First-principles data

When the (151) facet of V<sub>5</sub>B<sub>6</sub> in Cmmm is calculated with DFT-r2SCAN, the γ<sub>surf</sub> is 3.5 J/m².

As measured, GaN (Fm-3m) has a bulk modulus of 208 GPa (NaCl type, high-pressure phase, equation-of-state fit, high-pressure X-ray diffraction). When rock-salt GaN is calculated with DFT-r2SCAN, the incompressibility is 244 GPa.

When ZnMg<sub>3</sub>O<sub>4</sub> in Pm-3m is calculated with DFT-r2SCAN, the calculated density is 4.46 g cm⁻³, the energy above the convex hull of competing phases is 22 meV/atom and the cohesive energy is 4.86 eV per atom.

When pyrochlore Lu2Ge2O7 in Fd-3m is calculated with DFT-HSE06, the computed smallest direct band-gap energy E<sub>g</sub>,dir is 5.59 eV and the computed band gap with SOC is 5.38 eV.

When AlMn<sub>4</sub>V<sub>3</sub> in Im-3m is calculated with DFT-r2SCAN, the magnetic moment is 0.5 μ_B/atom.

We ran r²SCAN+D4 on CuBiOS in P4/nmm and found that its magnetic moment is 0.0 μ_B/atom.

When the (001) surface of KMo4Se2S6 in P-1 (slab: large) is calculated with RPBE, the hydrogen adsorption energy calculated with the RPBE functional is 0.15 eV, the ΔE_OH* (RPBE) is 1.26 eV and the RPBE adsorption energy of H relative to that of OH is -1.12 eV.

We ran the study of a defect (r²SCAN, against HSE06's band edges, with one trapped carrier's self-interaction removed) on O on F's site in Ba3AgCdS3F3 in Pmmn and found that its defect formation energy at mid-gap under the most favorable growth conditions is 1.03 eV.

We ran DFT-r2SCAN on Ni<sub>2</sub>Re in Immm and found that its calculated density is 14.28 g cm⁻³, its energy above the convex hull of competing phases is 61 meV/atom, its cohesive energy is 5.61 eV per atom and its electronic density of states at the Fermi level N(E<sub>F</sub>) is 0.42 per eV per atom.

When Na2InGaGe4N8 in P-4 is calculated with G0W0@r²SCAN, the computed E<sub>g</sub> (G0W0) is 2.97 eV.

In the lab, TiBa2O4 (P21/c) shows a formation enthalpy of -2243 kJ/mol. We ran r²SCAN+rVV10 on TiBa<sub>2</sub>O<sub>4</sub> in I4/mmm and found that its formation enthalpy is -3.3 eV per atom.

We ran HSE06+D3 on InNHBr in Pmn2<sub>1</sub> and found that its formation enthalpy is -0.5 eV per atom.

When the (0001) surface of Co3Pt4 in R-3m is calculated with DFT-r2SCAN, the γ<sub>surf</sub> is 1.0 J/m².

When GaTaNa<sub>10</sub>P<sub>6</sub> in P2<sub>1</sub> is calculated with DFT-r2SCAN, the V/N is 22 A^3/atom.

When the (100) surface of Gd7HfV7SiO32 in Fmm2 is calculated with DFT-r2SCAN, the γ<sub>surf</sub> is 0.7 J/m².

When LuLiO<sub>2</sub> in I4<sub>1</sub>/amd is calculated with DFT-r2SCAN, the formation enthalpy is -3.2 eV per atom.

We ran DFT-r2SCAN on AlVB<sub>4</sub> in Cmcm and found that its maximum local moment m<sub>max</sub> is 0.81 Bohr magnetons, its net magnetization is 0.00 T, its unsigned degree of spin polarisation at E<sub>F</sub> is 0.00 % and its energy gain of the FM state over the most stable alternative spin configuration is -47 meV per magnetic atom.

When LuLaB<sub>2</sub>O<sub>6</sub> in P-1 is calculated with DFT-r2SCAN, the incompressibility is 165 GPa.

When Ag<sub>42</sub>Rb<sub>5</sub> in Cmmm is calculated with r²SCAN+rVV10, the magnetic moment is 0.0 μ_B/atom.

When the (011) facet of Ge<sub>2</sub>SiSe<sub>4</sub>Br<sub>4</sub> in P222<sub>1</sub> is calculated with r²SCAN+rVV10, the γ<sub>surf</sub> is 0.1 J/m².

When RbVN2 in Cmce is calculated with r²SCAN+rVV10, the computed band gap is 1.4 eV.

When Ti<sub>3</sub>S<sub>4</sub> in P6<sub>3</sub>/m is calculated with DFT-r2SCAN, the shear modulus μ is 55 GPa and the E is 134 GPa.

When Nb<sub>3</sub>TaLi<sub>4</sub>O<sub>12</sub> in R3 is calculated with DFT-r2SCAN, the electron polaron level below the CBM is 1.14 eV and the self-trapping energy E<sub>ST</sub> for electrons is 0.44 eV.

We ran DFT-r2SCAN on Ir<sub>16</sub>Y<sub>7</sub>LiO<sub>48</sub> in Cm and found that its formation enthalpy is -1.6 eV per atom.